BaCuScSe3 (Cmcm)
functional: DFT (r2SCAN)
calculated energy band gap: 0.87 eV

AgBiI4 (P2/m)
functional: hybrid DFT (HSE06)
calculated energy band gap: 2.06 eV
lab value: AgBiI4 (rudorffite, hexagonal setting, R-3m): band gap 1.72 eV (powder, UV-vis diffuse reflectance)

GeAs4Te7 (P-1)
functional: hybrid DFT (HSE06)
calculated energy band gap: 0.00 eV

MgVO3 (Cmcm)
functional: hybrid DFT (HSE06)
calculated energy band gap: 4.20 eV

Lu4CO2Se2 (R-3m)
functional: rev-vdW-DF2
calculated energy band gap: 0.35 eV

Cs2ZnRu(CN)6 (Fm-3m)
functional: hybrid DFT (HSE06)
calculated energy band gap: 5.84 eV

Sc2IrAuSb2 (I-42d)
functional: DFT-PBE
calculated energy band gap: 0.36 eV

FeGeVO5 (C2/c)
functional: r2SCAN+U
calculated energy band gap: 0.87 eV

K2CaCdAs2 (Ibam)
functional: HSEsol
calculated energy band gap: 1.39 eV

Cs2KAlP2 (Ibam)
functional: DFT (r2SCAN)
calculated energy band gap: 1.44 eV

Li2BaSi2N4 (P2/m)
functional: hybrid DFT (HSE06)
calculated energy band gap: 3.74 eV

BOF (I-4)
functional: r2SCAN0
calculated energy band gap: 9.92 eV

K2AgBS3 (P-1)
functional: r2SCAN+rVV10
calculated energy band gap: 2.54 eV

K2LiScF6 (P4/mmm)
functional: r2SCAN0
calculated energy band gap: 8.53 eV

RbAgHgTe2 (Cccm)
functional: HSEsol
calculated energy band gap: 1.30 eV

MnRhP (P-62m)
functional: DFT (r2SCAN)
calculated energy band gap: 0.00 eV

stannite Cu2CdGeTe4
functional: HSEsol
calculated energy band gap: 0.73 eV

LaCrOS (P4/nmm)
functional: hybrid DFT (HSE06)
calculated energy band gap: 1.78 eV

CsAuTe (Pmma)
functional: hybrid DFT (HSE06)
calculated energy band gap: 1.84 eV

4H-AlN
functional: hybrid DFT (HSE06)
calculated energy band gap: 5.31 eV
lab value: AlN (4H, P63mc): band gap 5.9 eV (film, 298 K, approximate value, epitaxial layer on 4H-SiC, reflectance spectra)

zircon-type DyVO4
functional: GW (G0W0 from r2SCAN)
remark: 4f levels left out
calculated energy band gap: 5.20 eV
lab value: band gap 3.72 eV (powder, diffuse reflectance)

Li5ZnSnSb (R3m)
functional: hybrid DFT (HSE06)
calculated energy band gap: 0.28 eV

CmBO3 (P2_1)
functional: DFT (r2SCAN)
calculated energy band gap: 4.05 eV

NaCa2GdTe4 (I4/mmm)
functional: DFT (r2SCAN)
calculated energy band gap: 1.69 eV